Computed values

Nb8V (space group I4/mmm, no. 139) by r²SCAN (remark: without LO-TO splitting) -> top optical phonon 196 cm-1
VGa (space group Cmcm, no. 63) by r²SCAN (remark: without LO-TO splitting) -> top optical phonon 319 cm-1
Cu3AsSe4 (space group I-42m, no. 121), shear strain of +1.5% between the [110] and [001] directions by PET-MAD-S 1.6 (machine-learned potential) (remark: without LO-TO splitting) -> top optical phonon 220 cm-1
Sc2AlTl (space group Fm-3m, no. 225) by DFT-LDA (remark: without LO-TO splitting) -> top optical phonon 246 cm-1
MgZn2Te3 (space group P3m1, no. 156) by HSE (remark: without LO-TO splitting) -> top optical phonon 275 cm-1
BeCdSe2 (space group Cm), at 1.5 GPa by GGA-PBEsol (remark: without LO-TO splitting) -> top optical phonon 517 cm-1
NbMoSiGe (space group Pmm2, no. 25) by GGA-PBEsol (remark: without LO-TO splitting) -> top optical phonon 399 cm-1
VRe2 (space group I4/mmm, no. 139) by GGA-PBEsol (remark: without LO-TO splitting) -> top optical phonon 279 cm-1
Nb2IrPt5 (space group I4/mmm, no. 139), -3% strain along the [100] axis, no transverse cell relaxation by GGA-PBEsol (remark: without LO-TO splitting) -> top optical phonon 202 cm-1
MgCdZn4S6 (space group P3m1, no. 156) by PET-OMAD-S (machine-learned potential) (remark: without LO-TO splitting) -> top optical phonon 402 cm-1
zirconium titanate (space group I4_1md, no. 109) by r²SCAN (remark: without LO-TO splitting) -> top optical phonon 799 cm-1; vs experiment: ZrTiO4 (zirconium titanate, Zr/Ti disordered, Pbcn): highest zone-centre phonon = 790 cm⁻¹ (powder, Raman spectroscopy)
TiCr5 (space group C2/m, no. 12), at the lattice parameters of TiV5 by MACE-MPA-0 (machine-learned potential) (remark: without LO-TO splitting) -> top optical phonon 233 cm-1
TiSn2O6 (space group P-31m, no. 162) by r²SCAN (remark: without LO-TO splitting) -> top optical phonon 718 cm-1
TaRuFe4 (space group F-43m, no. 216) by MACE-MPA-0 (machine-learned potential) (remark: without LO-TO splitting) -> top optical phonon 279 cm-1
Al2Tl2SSe3 (space group P3m1, no. 156), ε_biax = -1% in the (0001) plane by GGA-PBEsol (remark: without LO-TO splitting) -> top optical phonon 391 cm-1
ilmenite-type sodium niobate (space group R-3, no. 148), ε_biax = +2% in the (0001) plane by r²SCAN (remark: without LO-TO splitting) -> top optical phonon 776 cm-1